When ordered Ti0.5Hf0.5C [R-3m] is calculated with DFT (PBEsol), the density of states N(E) averaged over approximately EF ± 0.2 eV is 0.150 states/eV per atom, the Fermi velocity averaged over the Fermi surface is 5.716 10⁵ m/s, the free-carrier plasma energy averaged over all directions is 3.622 eV, the basal-plane Drude plasma energy ħω_p is 3.542 eV, the bare c-axis plasma frequency ωp,c is 3.776 eV and the orientationally averaged ρλ figure of merit is 24.34 10⁻¹⁶ Ω m².
When Ni1 Pd1 Si2 [P2_1/m] is calculated with PET-OMAD-S (machine-learned potential), the cell volume per atom is 13.2 Å³/atom.
When Ho1 Ni2 Sn2 [P4/nmm] is calculated with DFT (PBE), the lattice parameter a is 4.352 Å and the lattice parameter c is 10.20 Å.
When Al1 Ga1 Se3 [Cm] is calculated with DFT (PBEsol), the cell volume per atom is 22.1 Å³/atom.
When HfTa2Nb2N5 [R3m] is calculated with PET-OMat-S (machine-learned potential) (remark: without LO-TO splitting), the ω_max(Γ) is 536 cm^-1.
When ordered Ge2.5Si0.5N4 [R-3m] (+1% (10-10) biaxial strain) is calculated with DFT (PBEsol), the E_strained − E_unstrained is 3.159 meV/atom and the half-trace of the in-plane stress tensor (compression negative) is 5.405 GPa.
We ran PBE0@PBE on a two-dimensional (2D) nanosheet of Ge1 Sb2 Se1 Te3 (uniaxial strain of +3.6% in the sheet plane, transverse to the shortest primitive vector, no Poisson relaxation) and found that its calculated band gap is 1.32 eV.
When Si-III is calculated with DFT (PBE), the B0 is 83 GPa. Measurements on it find a bulk modulus of 117 GPa (Si-III (bc8), pressure derivative fixed at 5, compression).
We ran DFT (PBE) on Hf2 Si7 Tm2 V4 [I4/mmm] and found that its lattice parameter a is 13.48 Å and its lattice parameter c is 5.352 Å.
When Mn2AuZn [P4/mmm] (-1.5% uniaxial strain along [001]) is calculated with DFT (PBE), the ⟨ε⊥⟩ is 0.675 %.
When HfCd2 [Fd-3m] is calculated with DFT (r2SCAN), the cell volume per atom is 20.7 Å³/atom.
We ran AM05 on Ag1 La1 O1 S1 [P4/nmm] and found that its lowest optical phonon frequency at Γ (imaginary shown as negative) is 48.70 cm^-1.
When WMoSe4 [Pmma] (+2% biaxial strain in the (100) plane) is calculated with GFN1-xTB (tight binding), the cell volume per atom is 20.0 Å³/atom.
When CdHg4SeTe4 [R-3m] is calculated with MACE-MPA-0 (machine-learned potential), the ΔEf is -0.09 eV atom⁻¹.
When BaSrZrSnO6 [F-43m] (-0.8% biaxial strain in the (001) plane) is calculated with DFT (PBEsol), the cell volume per atom is 13.8 Å³/atom.
We ran rev-vdW-DF2 on Nb1 S4 W1 [P-6m2] (+1.6% (0001) biaxial strain) and found that its cell volume per atom is 19.1 Å³/atom.
We ran BLYP on Mg2TiGeO6 [R3] (+1% biaxial strain in the (0001) plane, other dimensions held) and found that its reciprocal of the direction-averaged inverse hole effective mass is 1.786 m_e.
When Cd3F2Br2Cl2 [Fmmm] (+2% uniaxial strain along [010]) is calculated with DFT (r2SCAN), the calculated band gap is 2.88 eV.
When ordered InSe0.5S0.5 [P-6m2] (+1.5% (0001) biaxial strain, out-of-plane dimension fixed) is calculated with PBE+D3(BJ), the E_strained − E_unstrained is 3.313 meV/atom and the half-trace of the in-plane stress tensor (compression negative) is 1.262 GPa.
We ran DFT (r2SCAN) on Al2 Ba1 O6 Zr1 [P4/mmm] (remark: doubtful: it includes the strain energy of another functional's geometry) and found that its ΔEf is -3.19 eV atom⁻¹.
When SiGe [Imm2] is calculated with SCAN, the cell volume per atom is 21.3 Å³/atom.
We ran DFT (r2SCAN) on Al3 La2 Lu1 O9 [Cmmm] and found that its lattice parameter a is 5.298 Å, its unit-cell edge length b is 15.87 Å, its lattice parameter c is 3.741 Å, its ρ_calc is 7.156 g/cm³, its average nearest-neighbor distance ⟨dNN⟩ is 2.015 Å and its minimum first-shell coordination distance d_min of Al is 1.860 Å.
We ran WC on C4 Hf3 Ta1 [Pm-3m] and found that its density of states N(E) averaged over approximately EF ± 0.2 eV is 0.182 states/eV per atom.
We ran PET-OMat-S (machine-learned potential) on YCd3 [Fm-3m] (at 1 GPa) (remark: without LO-TO splitting) and found that its ω_max(Γ) is 152 cm^-1.
When Hf1 Li2 O6 W1 [R3] is calculated with PW91, the calculated band gap is 3.00 eV.
When Al4 As2 P1 Sb1 [P3m1] is calculated with DFT (r2SCAN), the lowest optical phonon frequency at Γ (imaginary shown as negative) is 48.68 cm^-1.
We ran DFT (PBE) on Hf1 O3 Sr1 [Cmcm] (+0.5% uniaxial strain parallel to [100]) and found that its electron effective mass m* is 0.58 m_e.
When Se [C2/m] (under an applied pressure of 4.5 GPa) is calculated with MACE-MPA-0 (machine-learned potential) (remark: doubtful: it relaxed to a cell whose proportions differ from the given one's by over 8%), the cell volume per atom is 22.0 Å³/atom. Experiment gives Se (P21/c) at ambient pressure a volume of 28.47 Å³/atom (173 K, diffraction).
When Ag2 Mo2 Ni1 O8 [P-1] is calculated with DFT (r2SCAN), the net magnetization is 0.15 Bohr magnetons per atom.
We ran DFT (PBEsol) on Bi1 Cr1 O3 [R32] (-3% uniaxial strain parallel to [0001]) and found that its maximum atom-resolved spin moment is 2.359 Bohr magnetons, its E_strained − E_unstrained is 2.112 meV/atom and its tension-positive uniaxial stress is -1.718 GPa. When unstrained Bi1 Cr1 O3 (C2/c) is measured, the ordered moment is 2.55 μB (for Cr, by neutron diffraction).
When Fe1 Na1 O6 Sn2 [C2/c] (-1.6% (001) biaxial strain) is calculated with DFT (r2SCAN) (remark: not the ground state), the d_max from Fe to its first coordination shell is 2.099 Å and the out-of-plane strain normal to (001) is 1.825 %.
When Ir2 Pd1 [I4/mmm] (-2% uniaxial strain parallel to [001]) is calculated with DFT (PBEsol), the density of states N(E) averaged over approximately EF ± 0.2 eV is 1.280 states/eV per atom.